| Compound | Symmetry | System | Method | V/N [Å^3/atom] | expt. |
|---|---|---|---|---|---|
| Sr6SiN2S | P4/mmm | - | PET-MAD-S 1.6 (machine-learned potential) | 26 | - |
| copper zinc tin sulphide | I-4 | biaxial ε∥ = +2%, (001) plane | GGA-PBEsol | 20 | unstrained Cu2ZnSnS4 (I-4): volume = 20.02 Å³/atom (293 K, diffraction) |
| Pb2NiWO6 | Fm-3m | +1% uniaxial strain along [001] | MACE-MPA-0 (machine-learned potential) | 13 | - |
| CdZnO2 | P-4m2 | +0.75% uniaxial strain along [100] | GGA-PBE | 14 | - |
| 4H-Ge | P63/mmc | +1% biaxial strain in the (0001) plane | DFT-LDA | 22 | unstrained Ge (Fd-3m): volume = 22.63 Å³/atom (diffraction) |
| NbMo | Pm-3m | - | MS2 | 16 | - |
| Ba2FeNbO6 | P4/mmm | +1.6% biaxial strain in the (110) plane | GGA-PBE | 14 | - |
| HfTiGeSi3 | C2 | biaxial ε∥ = -0.8%, (010) plane | PET-OMat-S (machine-learned potential) | 16 | - |
| NaInSi2O6 clinopyroxene | - | - | MACE-MPA-0 (machine-learned potential) | 12 | volume = 11.59 Å³/atom (diffraction) |
| WV3SeTe7 | Pm | - | rev-vdW-DF2 | 24 | - |
| LuVHg | Fmm2 | - | MACE-MPA-0 (machine-learned potential) | 21 | - |
| W2Mo | Fmmm | - | PET-OMat-S (machine-learned potential) | 16 | - |